Computed values

| Formula | Space group | Case | Method | Remark | Result | experiment |
|---|---|---|---|---|---|---|
| CaZnGeSe4 | I-4 | - | DFT (r2SCAN) | - | lowest optical phonon at the zone centre (negative if imaginary) 58.53 cm⁻¹; mean electronic relative permittivity 5.489; long-wavelength refractive index (mean over directions) 2.343; birefringence (extraordinary less ordinary index) -0.095 | - |
| tetragonal Cl4 Pb1 | I-42m | P = 6 GPa | sX-LDA | - | volume 22.7 Å³ per atom | Cl4 Pb1 (C2/c) at ambient pressure: volume 30.40 Å³/atom (150 K, diffraction) |
| monoclinic Pb1 Se2 Zn1 | Cm | - | rVV10 | - | volume 29.7 Å³ per atom | - |
| tetragonal As2 Cd1 | P4_32_12 | - | DFT-PBEsol | doubtful: the k-mesh, or the interpolation on it, may be too coarse | mean electronic relative permittivity 12.94 | As2 Cd1 (I4122): electronic permittivity 10 (high-frequency reflectivity) |
| monoclinic C1 O3 Sr1 | C2/m | - | revTPSS | doubtful: it includes the strain energy of another functional's geometry | energy relative to the R3m structure 5.71 meV/atom | - |
| orthorhombic Co3 Fe6 Ni1 | Amm2 | - | DFT (r2SCAN) | - | Poisson's ratio (Hill average) 0.295; longitudinal speed of sound in a polycrystal 6.166 km/s; transverse speed of sound in a polycrystal 3.325 km/s; elastic Debye temperature 491.0 K | - |
| tetragonal Ag4 La1 Mg2 Sr5 | I4/mmm | - | DFT (r2SCAN) | without LO-TO splitting | highest zone-center phonon 169 cm⁻¹ | - |
| orthorhombic Ca1 Hf2 O6 Pb1 | Imm2 | biaxial ε∥ = +3%, (100) plane | DFT-PBEsol | - | volume 13.7 Å³ per atom | - |